Simulation summary

Mn3Ga (space group Fm-3m)
functional: HISS
net magnetic moment μ: 1.0 μB/atom
measured: Mn3Ga (cubic D0_3, Fm-3m): saturation moment per atom = 0.133 μB (film, 300 K, on V-buffered MgO, possible atomic disorder)

L12 NbAl3
functional: DFT-PBEsol
lowest optical phonon frequency at Γ (imaginary shown as negative): 215.4 cm⁻¹

Sc3PdGa3Ge2 (space group P-62m)
functional: DFT-r2SCAN
E_f: -0.8 eV per atom

AgScGeO4 (space group I-4)
functional: DFT-r2SCAN
remark: without LO-TO splitting
top zone-centre optical mode: 823 cm⁻¹

MoZn4 (space group Im-3m)
functional: TM
E_f: 0.8 eV per atom

ordered In0.5Al0.5P (space group P3m1), [0001] axis strained uniaxially by -0.75%
functional: QSGW
theoretical band gap E_g: 2.5 eV
measured: In0.5Al0.5P (zincblende random alloy, F-43m): smallest direct gap = 2.6 eV (film, low-temperature optical absorption)

TiNb3B4 (space group Cm)
functional: r2SCAN+SOC
theoretical band gap E_g: 0.0 eV

Al5P4Sb (space group I-4m2)
functional: PET-OMat-S (machine-learned potential)
lowest optical phonon frequency at Γ (imaginary shown as negative): 65.33 cm⁻¹
orientation-averaged phonon thermal conductivity at 300 K: 26.35 W/(m·K)
κ_L perpendicular to c at 300 K: 33.58 W/(m·K)
mean phonon thermal conductivity κ_ph at 300 K, excluding phonon-isotope scattering: 26.50 W/(m·K)